Calculated properties

Measurements on bulk InN (P63mc) find a band gap of 0.7 eV (300 K, direct). The (11-20) surface plane of indium nitride (InN) (10.6 Å film) was studied in r2SCAN, where its computed energy gap equals 0.57 eV.
Within PBE+D3, cubic cesium calcium zinc bromide (Cs<sub>2</sub>CaZnBr<sub>6</sub>) in Fm-3m is found to have a formation energy per atom of -1.90 eV per atom.
Within PBEsol, a (0001)-oriented α-quartz germanium dioxide surface in P3<sub>2</sub>21 (19.0 Å film) is found to have an electron affinity (EA) of 4.99 eV.
When bulk KBiS2 (alloy, Fm-3m) is measured, the band gap is 1.23 eV (diffuse reflectance). a (11-20)-oriented alpha-NaFeO2-type potassium bismuth sulfide surface (12.3 Å film) was studied in LAK, where its computed minimum direct energy gap equals 2.413 eV.
Within rev-vdW-DF2, a (010)-oriented monoclinic SnGeTe<sub>2</sub> surface in Cm (4.3 Å film) is found to have an ionization potential (IP) of 4.44 eV.
The V<sub>Re</sub><sup>0</sup> defect (site 1 of 2) in hexagonal Hf-Re compound HfRe<sub>2</sub> in P6<sub>3</sub>/mmc (36-atom cell) was studied in r2SCAN, where its N(E) within ~0.4 eV of E<sub>F</sub> equals 0.779 states/eV per atom.
a (11-20)-oriented hexagonal Ba-Au compound BaAu<sub>2</sub> surface in P6/mmm (12.0 Å film) was studied in PBE+D3(BJ) (remark: doubtful), where its N(E) within ~0.2 eV of E<sub>F</sub> equals 0.270 states/eV per atom.
PtCoOSe in R3m was studied in CHGNet 0.3.0 (machine-learned potential), where its elastic stiffness coefficient c<sub>44</sub> equals 7.41 GPa, its isotropic Poisson ratio (VRH) equals 0.432, its longitudinal acoustic velocity (polycrystalline average) equals 3.480 km/s, its shear sound speed (polycrystalline) equals 1.204 km/s and its Debye characteristic temperature from elastic data equals 166.1 K.
rhombohedral Mn-Fe compound MnFe<sub>3</sub> in R-3m was studied in MEAM (force field), where its arithmetic mean of the Voigt and Reuss shear moduli equals 41.55 GPa, its VRH-averaged elastic modulus E equals 114.9 GPa, its elastic stiffness coefficient c<sub>11</sub> equals 243.6 GPa, its elastic stiffness coefficient c<sub>12</sub> equals 132.2 GPa, its elastic stiffness coefficient c<sub>13</sub> equals 112.5 GPa and its elastic stiffness coefficient c<sub>33</sub> equals 263.5 GPa.
Within PBEsol, the Rb<sub>Ba</sub><sup>0</sup> defect (site 1 of 2) in hexagonal Rb-K-Ba compound RbKBa<sub>6</sub> in P-6m2 (24-atom cell) is found to have a N(E) within ~0.4 eV of E<sub>F</sub> of 1.557 states/eV per atom.
In the lab, GaSb (F-43m) shows a longitudinal speed of sound of 4.26 km/s (298 K), a transverse speed of sound of 2.52 km/s and a Debye temperature of 266 K (referred to 0 K). gallium antimonide (GaSb) was studied in PBE+D3 (remark: doubtful), where its longitudinal acoustic velocity (polycrystalline average) equals 3.918 km/s, its shear sound speed (polycrystalline) equals 2.110 km/s and its Debye characteristic temperature from elastic data equals 226.1 K.
Within SevenNet-l3i5 (machine-learned potential), Pb2Ge2SSeTe2 in Pmm2 is found to have a formation energy per atom of -0.27 eV per atom.
Within PBEsol, the (0001) surface plane of ruthenium (Ru) (8.6 Å film) (remark: doubtful: it includes the strain energy of another functional's geometry) is found to have a surface energy per unit area of 3.12 J m⁻².
The V<sub>K</sub><sup>0</sup> defect in perovskite potassium magnesium fluoride (40-atom cell) was studied in HSE06, where its computed maximum gap around the Fermi energy equals 9.464 eV, its computed E<sub>LUMO</sub> − E<sub>HOMO</sub> equals 0.000 eV, its net spin magnetization integrated over the cell equals 1 μB and its largest single-site spin moment (m<sub>max</sub>) equals 0.043 μB.
monoclinic indium gallium aluminum phosphide (InGa<sub>2</sub>Al<sub>3</sub>P<sub>6</sub>) in Cm was studied in PBEsol, where its average high-frequency dielectric constant equals 9.440.
anti-NiAs-type niobium nitride was studied in PBEsol, where its N(E) within ~0.4 eV of E<sub>F</sub> equals 0.210 states/eV per atom.
Ti3Co3SiGe2 in P-6 was studied in PBEsol, where its total magnetic moment per atom equals 0.00 μ_B/atom.
Within PBE, the In<sub>P</sub><sup>0</sup> defect in trigonal In<sub>3</sub>AlGa<sub>2</sub>P<sub>3</sub>As<sub>3</sub> in P31m (36-atom cell) (remark: doubtful: the moment doesn't fit the electron count, so bands are partly filled on this k-mesh) is found to have a net spin magnetization integrated over the cell of 0.744 μB and a largest single-site spin moment (m<sub>max</sub>) of 0.049 μB.
The O<sub>i</sub><sup>0</sup> defect in rhombohedral Hf<sub>5</sub>C<sub>4</sub>N in R-3m (30-atom cell, from the pure elements) was studied in PBEsol, where its formation energy equals 0.92 eV.
Within r2SCAN, Sn2SiGeO8 in Immm is found to have a formation energy per atom of -2.05 eV per atom.
Within PBEsol, a (001)-oriented rock salt magnesium sulfide surface in Fm-3m (15.7 Å film) is found to have an ionization potential (IP) of 5.53 eV.
Within PBEsol, triclinic Sr-Ca-Pd-In compound SrCa<sub>3</sub>Pd<sub>4</sub>In<sub>2</sub> in P1 is found to have a formation energy per atom of -0.69 eV per atom.
Within PBE+D4, a (11-20)-oriented rhombohedral Sr-Cu-Ga compound SrCu<sub>2</sub>Ga surface in R-3m (8.4 Å film) is found to have a computed energy gap of 0.00 eV.
layered alpha-lithium aluminate was studied in PBE0@PBE, where its computed minimum direct energy gap equals 9.113 eV.